Computed values

Formula; Space group; System; Method; Computed VBM–CBM gap [eV]; experimental value
intermetallic Ta₆Nb₅(001) surface; C2/m, monoclinic; t_film = 6.2 Å; DFT (PBEsol); 0.00; -
intermetallic Nb₃Rh(110) surface; Fm3̄m, cubic; t_film = 9.0 Å; HISS+SOC; 0.00; bulk Nb3Rh (A15, Pm-3n): band gap = 0 eV (a metal, no gap)
indium gallium aluminum arsenide In₂GaAl₂As₅; Imm2, orthorhombic; (010) slab, t_film = 6.2 Å; HSE06 hybrid DFT; 0.75; -
intermetallic Ba₄Mg₅Y; -; film, in (110) orientation,, slab thickness of about 12 Å, indexed in the ordered cell, Ba atoms nearest the surface replaced with La; HSE06 hybrid DFT; 0.00; -
In₃PAs₂(100) surface; Imm2, orthorhombic; t_film = 4.3 Å; HSE06 hybrid DFT; 2.32; bulk In3PAs2 (alloy, F-43m): band gap = 0.7 eV (0 K, transmission edge and photoluminescence)
SrMg6La5; -; (001) film, about 8 Å thick ({110} on the underlying cubic axes); HSE06 hybrid DFT; 0.00; -
intermetallic CrMnAl; I4mm, tetragonal; -; HISS; 0.00; -
LiH₃S₂; C2/m, monoclinic; -; HSEsol; 5.03; -